NiMn (R-3m) by MACE-MPA-0 (machine-learned potential) -> V/N 11.4 Å^3/atom; vs observed: NiMn (P4/mmm): volume = 11.89 Å³/atom (diffraction)
Gd2Mn17C3 (R-3m) by PBE+U -> V/N 12.1 Å^3/atom
CuPt-ordered In0.5Al0.5P, -2.4% biaxial strain in the (0001) plane by PET-MAD-S 1.6 (machine-learned potential) -> V/N 22.2 Å^3/atom
PdPtSi (P4_2/mmc) by PET-OMat-S (machine-learned potential) -> V/N 15.7 Å^3/atom
zinc-blende ZnS (F-43m) by DFT (LDA) -> V/N 18.7 Å^3/atom; vs observed: volume = 19.09 Å³/atom (diffraction)
ordered Hf0.125Zr0.875N (I4/mmm), +2% uniaxial strain along [100] by PET-OMat-S (machine-learned potential) -> V/N 12.2 Å^3/atom
TiZr2GeO8 (Cm) by DFT (LDA) -> V/N 12.8 Å^3/atom
VNbTa4N6 (P-6), at 5 GPa by PET-OMAD-S (machine-learned potential) -> V/N 10.7 Å^3/atom
Cu7KO4 (C2/m) by SevenNet-l3i5 (machine-learned potential) -> V/N 14.8 Å^3/atom
ordered WS0.75Se1.25 (P3m1), -1% biaxial strain in the (0001) plane by PBE+D3(BJ) -> V/N 18.6 Å^3/atom
Ni4CoSi10 (I4/m) by DFT-r2SCAN -> V/N 12.8 Å^3/atom
CdHg4S5 (R3m) by DFT-PBEsol -> V/N 25.4 Å^3/atom
Ni3LaSi2 (Imma) by DFT-PBE -> V/N 14.8 Å^3/atom
Pb2CuZr (P4/nmm), +1.2% biaxial strain in the (001) plane by DFT-PBEsol -> V/N 21.4 Å^3/atom
SnSi2O6 (C2), -2.4% biaxial strain in the (001) plane by vdW-DF-cx -> V/N 12.9 Å^3/atom
Al4PtCoIr2 (Cmmm) by MACE-MPA-0 (machine-learned potential) -> V/N 13.4 Å^3/atom
TiSrO3 (Amm2) by DFT-PBEsol -> V/N 11.9 Å^3/atom; vs observed: TiSrO3 (Pm-3m): volume = 11.91 Å³/atom (diffraction)
NiAl6 (R-3m), -2.4% biaxial strain in the (0001) plane by EAM (force field) -> V/N 14.8 Å^3/atom
ZnTiCl6 (R-3) by PET-MAD-S 1.6 (machine-learned potential) -> V/N 21.9 Å^3/atom
GaScSb2 (R-3m) by optB88-vdW -> V/N 25.4 Å^3/atom
SnGeSe2 (R-3m), -1.5% biaxial strain in the (11-20) plane by PET-OMat-S (machine-learned potential) -> V/N 24.7 Å^3/atom
3R-WS2 (R3m), -1.5% biaxial strain in the (0001) plane by PBE+D3(BJ) -> V/N 17.0 Å^3/atom; vs observed: unstrained WS2 (R3m): volume = 17.74 Å³/atom (diffraction)
MnCoLi6N4 (I222) by DFT-PBEsol (remark: doubtful) -> V/N 8.6 Å^3/atom
TaZrYLu (Pmm2), -1.5% biaxial strain in the (001) plane by DFT-r2SCAN -> V/N 24.3 Å^3/atom
Pb3Mg2S4Se (Imm2), +2% biaxial strain in the (001) plane by PET-MAD-S 1.6 (machine-learned potential) -> V/N 24.6 Å^3/atom
NaLaTi2O6 (Fm-3m), at 3 GPa by DFT-PBEsol -> V/N 11.3 Å^3/atom
InBNP (P3m1), at 12 GPa by PET-OMat-S (machine-learned potential) -> V/N 13.0 Å^3/atom
Zr2TiO6 (Immm), at 5 GPa by rigid-ion Morse (force field) -> V/N 10.5 Å^3/atom
ordered Cd0.5Hg0.5Te (P3m1), at 4 GPa by Stillinger-Weber (force field) -> V/N 31.1 Å^3/atom
Al2InPt (P-3m1) by PET-OMAD-S (machine-learned potential) -> V/N 20.1 Å^3/atom
ordered HfSn0.5Si0.25Ge0.25O4 (P-4m2) by DFT-r2SCAN -> V/N 12.0 Å^3/atom
In5IrLa (P4/mmm), +1.6% biaxial strain in the (001) plane by DFT-PBEsol -> V/N 24.0 Å^3/atom